1. calcium zinc aluminum oxide Ca₃ZnAl₆O₁₃ (R3m): r2SCAN mean linear thermal expansion coefficient at 300 K within the full quasi-harmonic approximation (r2SCAN) 2.2 10⁻⁶/K, percentage of the positive CTE contribution offset by negative-Grüneisen modes at 300 K (r2SCAN) 46 %
2. Cs4HgGa12Sb6P4 (R3): r2SCAN formation energy per atom -0.35 eV/atom
3. titanium vanadium carbide TiV₄C (I4/mmm): r2SCAN net magnetization 0.00 μB per atom
4. diarsenic trisulfide (Pnma), temperature: 600, bands: hse06, doping: 21: Boltzmann transport at a constant relaxation time (r2SCAN's bands fitted to HSE06's, with spin-orbit coupling) p-type Seebeck coefficient S (CRTA, p = 10²¹ cm⁻³, T = 600 K) 167 uV/K, hole conductivity effective mass at p = 10²¹ cm⁻³ and 600 K 2.27 m₀, p-type Fermi surface complexity factor N_v*K* (10²¹ cm⁻³, 600 K) 2.0, p-type PF_max (600 K, τ = 10 fs) 34.6 μW/(cm K²), maximum p-type power factor along the best axis at 600 K (τ = 10 fs) 82.1 μW/(cm K²), thermoelectric power factor (PF) anisotropy ratio, best/worst axis, with hole doping optimised for the best axis (T = 600 K) 11.6
5. LiY3MgAs4 (R3m), temperature: 300: Boltzmann equation in PET-MAD, on a structure that the potential relaxed and DFT didn't MLIP-BTE ⟨κ_lat⟩ at 300 K 8.31 W m⁻¹ K⁻¹, BTE-calculated κ_latt in the direction of easiest heat flow at 300 K (ML interatomic potential) 9.18 W m⁻¹ K⁻¹, min. principal κ_L (300 K, BTE, MLIP) 6.58 W m⁻¹ K⁻¹, κ_L anisotropy (max/min) at 300 K from the phonon BTE with an ML potential 1.40, orientation-averaged phonon thermal conductivity at 300 K excluding phonon-isotope scattering (BTE with MLIP force constants) 8.34 W m⁻¹ K⁻¹, mean relative phonon linewidth at 300 K (BTE, machine-learning potential) 0.76 %
6. zirconium zinc nitride Zr₃Zn₃N (Fd-3m): r2SCAN bulk elastic modulus 139 GPa
7. Ru7IrO16 (Immm): r2SCAN average volume per atom 10.5 Å³/atom
8. sodium titanium disulfide (10-11) surface (P6₃/mmc): r2SCAN surface energy σ 0.53 J m⁻²
9. BiSb₃Te₆ (R-3m), temperature: 600, bands: hse06, doping: 19: Boltzmann transport at a constant relaxation time (r2SCAN's bands fitted to HSE06's, with spin-orbit coupling) Seebeck coefficient at 600 K and an electron concentration of 10¹⁹ cm⁻³ in the constant relaxation time approximation -108 uV/K, electron inertial (conductivity) effective mass at 600 K for n = 10¹⁹ cm⁻³ 0.20 m₀, N_v*K* (n-type, 10¹⁹ cm⁻³, 600 K) 2.4, n-type PF_max (600 K, τ = 10 fs) 10.5 μW/(cm K²), best-axis power factor S²σ at optimal electron doping at 600 K for a relaxation time of 10 fs 16.3 μW/(cm K²), n-type power factor anisotropy at 600 K (best-axis peak over worst-axis value at the same doping) 1.5
10. barium hafnium arsenide Ba₄HfAs₄ (P-43n): HSE06 calculated direct gap E_g^dir 1.75 eV
11. thallium gold sulfide Tl₂Au₄S₃ (Pmmn), (101)-oriented surface: r2SCAN ionisation energy 5.15 eV
12. MoBO₃ (C2/c): r2SCAN+U average volume per atom 9.1 Å³/atom
13. Mg₂P₂Se₆ (P-31c): HSE06+D3 net magnetization 0.00 μB per atom
14. Y-Rh compound Y₈Rh₇ (Pm-3m): r2SCAN net magnetization 0.00 μB per atom
15. lanthanum tin sulfide LaSnS (P4/nmm), (001)-oriented surface: r2SCAN+rVV10 workfunction 4.37 eV
16. Pd12P2H5 (Pmm2), spin-orbit: if heavy: r2SCAN α²F-weighted log-average phonon energy from r2SCAN, including any correction for SOC 25.2 meV, London magnetic penetration depth of the defect-free crystal (r2SCAN plus any SOC correction) 54 nm, r2SCAN superconducting coherence length in the clean limit, including any spin-orbit correction 127 nm, r2SCAN pairing gap variation over the Fermi surface, with spin-orbit correction if any 125 %, λ_ep⟨(ħω)²⟩ in r²SCAN, including any correction for spin–orbit coupling 888 meV²
17. NaSiC₂ (F-43m): HSE06 calculated VBM–CBM gap 1.80 eV
18. cadmium zinc arsenide CdZnAs₄ (F222): HSE06 calculated direct gap E_g^dir 1.63 eV
19. α-molybdic oxide: HSE06 calculated VBM–CBM gap 3.30 eV [expt.: band gap 3.2 eV (orthorhombic alpha-MoO3)]
20. LiBiSiS₄ (P4/nnc): r2SCAN average volume per atom 23.2 Å³/atom
21. HfZrN2 (P63/mmc): r2SCAN ρ_calc 10.40 g/cm³, formation energy ΔE_cp relative to the most competing phases -34 meV/atom, E_coh per atom 7.38 eV/atom, density of states at the Fermi energy 0.06 per eV per atom
22. MgBe3O4 (P-43m): r2SCAN bulk elastic modulus 191 GPa
23. GdSiBO5 (P21/c), temperature: 300: Boltzmann equation in PET-OMat, on a structure that the potential relaxed and DFT didn't MLIP-BTE ⟨κ_lat⟩ at 300 K 6.10 W m⁻¹ K⁻¹, BTE-calculated κ_latt in the direction of easiest heat flow at 300 K (ML interatomic potential) 6.83 W m⁻¹ K⁻¹, min. principal κ_L (300 K, BTE, MLIP) 5.57 W m⁻¹ K⁻¹, κ_L anisotropy (max/min) at 300 K from the phonon BTE with an ML potential 1.23, orientation-averaged phonon thermal conductivity at 300 K excluding phonon-isotope scattering (BTE with MLIP force constants) 6.15 W m⁻¹ K⁻¹, mean relative phonon linewidth at 300 K (BTE, machine-learning potential) 1.33 %
24. lithium iridium molybdenum oxide LiIrMo₃O₈ (P6₃mc): r2SCAN+U, harmonic lowest optical phonon frequency at Γ from r2SCAN+U (negative if imaginary) 91 cm^-1, r2SCAN+U wavenumber of the highest optical mode at Γ excluding the non-analytical term 811 cm^-1, r2SCAN+U frequency of the lowest cell-doubling zone-boundary phonon (imaginary modes listed as negative) 56 cm^-1, imaginary soft-mode frequency from r2SCAN with a Hubbard U correction (most negative value, 0 if none) 0 cm^-1, maximum phonon frequency (r2SCAN+U) 813 cm^-1, mean phonon wavenumber at the r²SCAN+U level 423 cm^-1